First-principles data

* CoRh (space group P4/mmm), under an applied pressure of 3 GPa: RPBE magnetic moment per atom 0.93 μB per atom
* beta′-AgZn: SevenNet-0 (machine-learned potential) C11 83.58 GPa, C12 89.99 GPa, C44 18.91 GPa [expt.: C11 = 101.9 GPa (ultrasonic pulse-echo data of Matsuo 1980), C44 = 54.8 GPa (ultrasonic pulse-echo data of Matsuo 1980)]
* Si5GeN8 (space group Pm): PW91 (remark: doubtful: it includes the strain energy of another functional's geometry) heat of formation -0.86 eV atom⁻¹
* ordered W0.5Mo0.5N (space group P6_3/mmc): MACE-MPA-0 (machine-learned potential) (remark: without LO-TO splitting) highest phonon wavenumber at q = 0 (without LO–TO splitting) 604 1/cm
* Pb2ZrSnO6 (space group Cm), (001) biaxial strain, ε∥ = +2.4%, ε⊥ = 0: PBEsol (remark: doubtful) hole effective mass (harmonic mean over directions) 1.498 m₀
* Mg4ZnO5 (space group Immm): PBE effective mass of electrons 0.35 m₀
* TaSi5C6 (space group P3m1): PET-OMAD-S (machine-learned potential) lowest zone-centre optic mode frequency (negative when imaginary) 57.05 1/cm
* Mg2SSe (space group P-4m2), -0.8% uniaxial strain along [001]: PBE0 theoretical bandgap 4.53 eV
* cubic NbC: PET-OMat-S (machine-learned potential) polycrystalline longitudinal elastic wave velocity vl 7.962 km s⁻¹, transverse sound velocity vt of the polycrystalline aggregate 4.434 km s⁻¹, Debye temperature derived from elastic moduli 652.6 K [expt.: Debye temperature = 637 K (NaCl type, 298 K, diffraction, X-ray Debye-Waller factors)]
* cubic La2O3: r²SCAN+rVV10 (remark: doubtful: it includes the strain energy of another functional's geometry) heat of formation -3.79 eV atom⁻¹ [expt.: La2O3 (P-3m1): formation enthalpy = -1790 kJ/mol (298 K)]
* Mg2ZnO3 (space group I4/mmm), +1.6% biaxial strain in the (001) plane: GLLB-SC effective mass of electrons 0.35 m₀
* ordered Ge0.25Si0.75O2 (space group Fmm2), under an applied pressure of 12 GPa: r²SCAN+D3(BJ) theoretical lowest direct bandgap 5.681 eV
* RbLiTa2O6 (space group R32): PBEsol effective mass of electrons 0.46 m₀
* AlTaO4 (space group Cmmm): LAK (remark: doubtful: it includes the strain energy of another functional's geometry) heat of formation -3.23 eV atom⁻¹
* ZrSiGe2 (space group R3m): PBEsol heat of formation 0.28 eV atom⁻¹
* ordered Ga0.5Al0.5Bi (space group P-4m2), applied [100]–[001] shear of +3%: PBE energy relative to the unstrained structure 2.124 meV per atom, shear stress 0.721 GPa
* L12 LuAl3 (space group Pm-3m), on the lattice of LuGa3: rev-vdW-DF2 ν (Hill average) 0.180, polycrystalline longitudinal elastic wave velocity vl 5.249 km s⁻¹, transverse sound velocity vt of the polycrystalline aggregate 3.277 km s⁻¹, Debye temperature derived from elastic moduli 407.6 K
* CSi3O8 (space group P3m1): AM05 (remark: doubtful) effective mass of electrons 0.69 m₀
* W3MoSe8 (space group Imm2): MACE-MPA-0+D3(BJ) (machine-learned potential) volume per atom 20.6 A^3/atom
* Sn2HfTiO6 (space group Amm2): r²SCAN (remark: doubtful) effective mass of electrons 1.12 m₀
* Zr2Ni8AgGa (space group R3m), biaxial ε∥ = -2%, (0001) plane: PBE theoretical bandgap 0.00 eV
* HfZrTiSiO8 (space group P2), (100) biaxial strain, ε∥ = +2%, ε⊥ = 0: PBE (remark: doubtful) effective mass of electrons 1.20 m₀
* FeNbSe4 (space group P-6m2), uniaxially strained by -0.75% along [11-20]: rev-vdW-DF2 D(E) averaged from about 0.2 eV below to about 0.2 eV above EF 0.724 states/eV per atom, near-EF spin polarization -15.01 %, largest on-site spin moment 1.570 μB, energy relative to the unstrained structure 0.465 meV per atom, uniaxial stress (+ tensile, − compressive) -0.910 GPa
* rock-salt MgSe (space group Fm-3m): PBE0 theoretical lowest direct bandgap 4.355 eV [expt.: MgSe (zinc blende, F-43m): band gap = 4.05 eV (300 K)]